Simulation summary

Compound & Space group & System & Method & Remark & Result & expt. \\
\hline
Ba2InBi5 & I4mm & - & PET-OMat-S (machine-learned potential) & - & formation energy -0.43 eV/atom & - \\
BPtRh$_{2}$Sc & P4/mmm & in the ScRh$_{2}$NiB lattice & PBEsol & - & density of states within about 0.2 eV of the Fermi level 0.077 states/eV per atom & - \\
Ba$_{4}$Br$_{4}$Si & C2/m & - & PBEsol & - & formation energy -1.72 eV/atom & - \\
FeSc$_{2}$Si$_{2}$ & Immm & - & vdW-DF-cx & - & density of states within about 0.2 eV of the Fermi level 0.676 states/eV per atom & - \\
hcp elemental ruthenium & - & - & PBEsol & - & volume 13.3 Å³/atom & volume 13.57 Å³/atom (diffraction) \\
AlGa$_{4}$InN$_{6}$ & Cmmm & -0.8% uniaxial deformation along [001] & GW (G₀W₀@r²SCAN) & - & calculated band gap 1.36 eV & - \\
Ag$_{3}$AlCoTi$_{3}$ & C222 & - & OFR2 & doubtful & magnetic moment 0.28 μB/atom & - \\
Ag$_{3}$Al$_{4}$GeLa$_{2}$ & P$\bar{4}$m2 & - & HSE06 & - & density of states within about 0.2 eV of the Fermi level 0.328 states/eV per atom & - \\